DFT results

Q: What does PBE+D3(BJ) give for orthorhombic hafnium pentatelluride (space group Cmcm, no. 63)?
A: The average volume per atom is 32 Å³/atom.
When HfTe5 (Cmcm) is measured, the volume is 32.95 Å³/atom (diffraction).

Task: estimate the MACE-MPA-0 (machine-learned potential) result for orthorhombic MgZnSnO<sub>4</sub> (space group Pmma, no. 51).
Answer: bulk elastic modulus 135 GPa

Task: estimate the SevenNet-l3i5 (machine-learned potential) result for orthorhombic HfZr<sub>2</sub>MoN<sub>4</sub> (space group Pmm2, no. 25).
Answer: average volume per atom 12 Å³/atom

Q: What does LDA (VWN) give for antiperovskite MgCNi<sub>3</sub> (P = 9 GPa)?
A: The average DOS within approximately ±0.2 eV of the Fermi level is 0.848 states/eV per atom.

Q: What does PBE give for HfZrO4 (space group P-4m2)?
A: The a-axis length is 3.609 Å, the lattice parameter c is 5.262 Å, the density is 8.087 g/cm3 and the average nearest-neighbor distance ⟨d<sub>NN</sub>⟩ is 2.073 Å.

Task: estimate the LDA result for rhombohedral ordered Zr<sub>1.5</sub>Ti<sub>1.5</sub>Hg (space group R32, no. 155) (+2% biaxial (10-10) strain at constant perpendicular cell length).
Answer: average nearest-neighbor distance ⟨d<sub>NN</sub>⟩ 2.745 Å, distance from zirconium to the closest atom in its first coordination shell 2.661 Å and first-shell Zr bond distance (max.) 3.352 Å

Q: What does PBE give for B2 MgAg (space group Pm-3m, no. 221)?
A: The average volume per atom is 19 Å³/atom.
Experimentally, it has a volume of 18.16 Å³/atom (diffraction).

Task: estimate the SevenNet-l3i5 (machine-learned potential) result for monoclinic LuLaTa<sub>2</sub>O<sub>8</sub> (space group P2, no. 3).
Answer: lowest zone-centre optic mode frequency (negative when imaginary) 39.40 cm^-1

Task: estimate the rev-vdW-DF2 result for tetragonal MgSn<sub>3</sub>O<sub>4</sub> (space group P4mm, no. 99).
Answer: electron band mass 0.49 m_0

Task: estimate the PBE result for orthorhombic hafnium(IV) oxide (space group Pbcn, no. 60).
Answer: calculated minimum direct band gap 4.788 eV
Measurements on HfO2 (phase not stated) find a smallest direct gap of 5.9 eV.

Task: estimate the MACE-MPA-0 (machine-learned potential) result for rhombohedral ordered Sn<sub>0.4</sub>Si<sub>0.6</sub>C (space group R3m, no. 160) (under biaxial strain of +1% in the (10-10) plane).
Answer: total energy per atom referenced to zero strain 2.830 meV per atom and mean biaxial stress (tension positive) 3.489 GPa

Task: estimate the r²SCANh result for Ge4SSeTe2 (space group Cm) (remark: doubtful: it includes the strain energy of another functional's geometry).
Answer: energy measured from that of the Pm ordering with an unlike-pair fraction of 33% 1.636 meV per atom

Q: What does r²SCAN give for Ti4VCN4 (space group Immm) (+1.6% biaxial strain in the (001) plane, other dimensions held)?
A: The average DOS within approximately ±0.2 eV of the Fermi level is 0.491 states/eV per atom, the total energy per atom referenced to zero strain is 10.15 meV per atom and the mean biaxial stress (tension positive) is 10.72 GPa.

Task: estimate the PBEsol result for GaAlN2 (space group R-3m) (+1% biaxial strain in the (0001) plane).
Answer: average volume per atom 9 Å³/atom

Q: What does EAM (force field) give for Fe6Co5Ni (space group Cmmm) (+0.5% biaxial strain in the (001) plane)?
A: The average volume per atom is 11 Å³/atom.

Task: estimate the LDA result for orthorhombic lead(II) zirconate (space group Amm2, no. 38) (remark: doubtful: it includes the strain energy of another functional's geometry).
Answer: ΔE<sub>f</sub> -2.8 eV per atom

Task: estimate the PBE result for cubic tin(II) oxide (space group Fm-3m, no. 225).
Answer: average volume per atom 17 Å³/atom
Measurements on SnO (P4/nmm) find a volume of 18.13 Å³/atom (296 K, diffraction).

Q: What does PBE give for zinc-blende BP (space group F-43m)?
A: The ΔE<sub>f</sub> is -0.4 eV per atom.
In the lab, it shows a formation enthalpy of -27.6 kcal/mol (cubic, 298 K).

Q: What does PBE0 give for tetragonal Al<sub>3</sub>P<sub>2</sub>As (space group I-4m2, no. 119)?
A: The calculated E<sub>gap</sub> is 2.8 eV.

Task: estimate the PBE+D3(BJ) result for trigonal ordered Ge<sub>0.5</sub>Sn<sub>0.5</sub>Se<sub>2</sub> (space group P-3m1, no. 164) (remark: doubtful).
Answer: average DOS within approximately ±0.2 eV of the Fermi level 0.182 states/eV per atom

Task: estimate the HSEsol result for orthorhombic Cu<sub>2</sub>GaAlO<sub>4</sub> (space group Pnnm, no. 58) (under biaxial strain of -3% in the (001) plane).
Answer: calculated minimum direct band gap 3.333 eV

Task: estimate the rev-vdW-DF2 result for orthorhombic LiInHf<sub>2</sub>O<sub>6</sub> (space group Pmm2, no. 25) (P = 12 GPa).
Answer: m<sub>h</sub>* (harmonic average over directions) 1.796 m_0

Task: estimate the PET-MAD-S 1.6+D3(BJ) (machine-learned potential) result for ScInN2 (space group C2/m) (+3% biaxial strain in the (001) plane).
Answer: average volume per atom 12 Å³/atom

Q: What does PBEsol give for PtNiSi2 (space group Pmc21) (remark: without LO-TO splitting)?
A: The maximum zone-center phonon frequency (no LO-TO splitting) is 409 cm^-1.

Task: estimate the LDA result for V2InO4 (space group Fd-3m) (remark: not the ground state).
Answer: magnetic moment per atom 0.6 Bohr magnetons per atom

Q: What does PBEsol give for rhombohedral K<sub>4</sub>CrPtF<sub>12</sub> (space group R-3m, no. 166) (remark: doubtful)?
A: The average DOS within approximately ±0.4 eV of the Fermi level is 0.220 states/eV per atom and the electron spin polarization in an energy window around E<sub>F</sub> is 96.54 %.

Task: estimate the PBE result for a two-dimensional crystal of Sb<sub>2</sub>SeTe<sub>2</sub> (ε<sub>xx</sub> = +3%, other strain components zero, x ∥ shortest lattice vector).
Answer: IP 5.1 eV

Q: What does PBE give for rhombohedral NiZnSe<sub>2</sub> (space group R-3m, no. 166) (under biaxial strain of -1.6% in the (0001) plane)?
A: The calculated E<sub>gap</sub> is 0.0 eV.

Task: estimate the PBEsol result for BaCaTi2O6 (space group Imm2) (+2% biaxial strain in the (100) plane).
Answer: electron band mass 0.91 m_0

Task: estimate the LDA result for orthorhombic TiMo<sub>3</sub>S<sub>4</sub>Se<sub>4</sub> (space group Pmm2, no. 25) (under biaxial strain of +3% in the (010) plane).
Answer: average volume per atom 19 Å³/atom

Task: estimate the GW (G0W0@PBE) result for tetragonal lead(II) titanate (space group P4mm, no. 99) (under biaxial strain of -1.2% in the (100) plane).
Answer: calculated minimum direct band gap 4.343 eV

Q: What does r²SCAN give for tetragonal Al<sub>2</sub>AsN (space group P4/mmm, no. 123) (uniaxial [100] strain of -4.5%)?
A: The lowest zone-centre optic mode frequency (negative when imaginary) is -351.9 cm^-1.